WMo (Cmmm), +0.5% uniaxial strain along [001] by PBEsol -> lowest optical phonon at the zone centre (negative if imaginary) 141.4 cm⁻¹
Ge5Si (P3m1, trigonal), pressure: 0.5 GPa by PBEsol (remark: without LO-TO splitting) -> top optical phonon 395 cm-1
Cd2PI (R3m) by mBJ -> mean electron mass 0.20 m_e
CoNiSi4 (R-3m), +1.5% uniaxial strain along [0001], other dimensions held by GFN1-xTB (tight binding) -> energy relative to the unstrained cell 1.829 meV/atom, uniaxial stress, positive in tension 2.462 GPa
Zr2N2O (P1, triclinic), under uniaxial strain of -1.5% in the [001] direction by PBE -> lattice constant a 5.502 Å, lattice constant b 5.552 Å, lattice constant c 10.11 Å, density 5.828 g/cm³, mean distance to the nearest neighbour 2.090 Å, shortest distance from Zr to its first shell of neighbours 2.047 Å
Heusler MnNi2Sn (Fm-3m, cubic), under uniaxial strain of +2% in the [110] direction by PBE -> net moment 1.02 μB/atom; vs measured: unstrained MnNi2Sn (L2_1 Heusler, Fm-3m): saturation moment per atom = 1.05 μB
TaGe (P6_3/mmc, hexagonal) by PET-OMAD-S (machine-learned potential) -> volume 21.3 Å³/atom
Hg7Se2Te5 (R3m, rhombohedral) by Stillinger-Weber (force field) (remark: without LO-TO splitting) -> top optical phonon 203 cm-1
FeRhPtAl (Pmmm), at 1.5 GPa by PBEsol -> net moment 0.94 μB/atom
Mg14SiAs (Amm2, orthorhombic) by PBE -> density of states within about 0.4 eV of the Fermi level 0.420 states/eV per atom
TaMo2ReS8 (P2/m), at 3 GPa by rev-vdW-DF2 -> density of states within about 0.4 eV of the Fermi level 0.491 states/eV per atom
GeSi2O6 (C222, orthorhombic), +1% biaxial strain parallel to (001), zero out-of-plane strain by HSE06@PBE -> computed smallest direct gap 6.688 eV
ordered Cd0.25Zn0.75S (Cm, monoclinic), pressure: 12 GPa by HSE06@PBE -> computed smallest direct gap 3.235 eV; vs measured: Cd0.25Zn0.75S (alloy, P63mc): band gap = 3.2 eV (film, optical absorption)
Pd2Au3 (P4/mmm) by PBE (remark: doubtful) -> density of states within about 0.2 eV of the Fermi level 0.448 states/eV per atom
LaSc2AlO6 (R32, rhombohedral) by MACE-MPA-0 (machine-learned potential) -> elastic constant C44 37.98 GPa
Cr3Fe3GaBi (Pm, monoclinic) by PBEsol -> shortest distance from Fe to its first shell of neighbours 2.342 Å, longest distance from Fe to its first shell of neighbours 3.027 Å
rock-salt TiN (Fm-3m) by LDA -> volume 9.1 Å³/atom; vs measured: volume = 9.49 Å³/atom (diffraction)
alpha-zirconium (P6_3/mmc, hexagonal) by WC -> lowest optical phonon at the zone centre (negative if imaginary) 67.00 cm⁻¹
AgZn (P-6m2, hexagonal) by MACE-MPA-0 (machine-learned potential) -> energy of formation -0.05 eV/atom; vs measured: AgZn (phase not stated): formation enthalpy = -14.2 kJ/mol (298 K)
SrMgAgN (F-43m, cubic) by PBEsol (remark: doubtful: the gap is so narrow that the bands may be crossed or inverted) -> computed band gap 0.10 eV
CaF2-type cobalt disilicide, +0.8% (110) biaxial strain by PBE -> density of states within about 0.2 eV of the Fermi level 0.338 states/eV per atom, mean Fermi velocity 7.504 10⁵ m/s
Ga2Te2S, ultrathin sheet by PBE -> density of states within about 0.2 eV of the Fermi level 0.377 states/eV per atom
Zr4Si5P3 (Pm, monoclinic) by PBE -> density of states within about 0.4 eV of the Fermi level 0.358 states/eV per atom
molybdenum (Mo) (I4/mmm, tetragonal) by LDA -> volume 15.4 Å³/atom; vs measured: Mo (Im-3m): volume = 15.57 Å³/atom (diffraction)
tetragonal copper cadmium germanium selenide by r²SCAN+D3(BJ) -> computed smallest direct gap 0.146 eV; vs measured: band gap = 1.29 eV (α, stannite type)
ordered PbTe0.75Se0.25 (R3m, rhombohedral) by PET-OMat-S (machine-learned potential) -> energy of formation -0.44 eV/atom
FeCuMn4O8 (F-43m, cubic) by MS2 (remark: not the ground state) -> density of states within about 0.4 eV of the Fermi level 0.538 states/eV per atom, spin polarisation near the Fermi level -99.20 %, largest spin moment on one atom 3.689 μB
diarsenic tritelluride (As2Te3), ultrathin sheet, uniaxial ε = +1.5% along the shortest lattice translation by r²SCAN -> energy relative to the unstrained cell 1.512 meV/atom, uniaxial stress, positive in tension 0.777 N/m
wurtzite aluminium nitride, under uniaxial strain of +1.2% in the [0001] direction by MEAM (force field) -> volume 10.5 Å³/atom; vs measured: unstrained AlN (P63mc): volume = 10.43 Å³/atom (diffraction)
Zr2Si6C5Ge3 (P3m1, trigonal) by LDA (remark: doubtful: it includes the strain energy of another functional's geometry) -> energy of formation 0.05 eV/atom
ordered GaTe0.5Se0.5 (P6_3mc, hexagonal), -3% (0001) biaxial strain by PBE+D3(BJ) -> lattice constant a 3.816 Å, lattice constant c 16.52 Å, density 5.516 g/cm³, mean distance to the nearest neighbour 2.493 Å, shortest distance from Se to its first shell of neighbours 2.493 Å, longest distance from Se to its first shell of neighbours 2.493 Å
AuSn2 (Fm-3m) by PBEsol -> density of states within about 0.2 eV of the Fermi level 0.538 states/eV per atom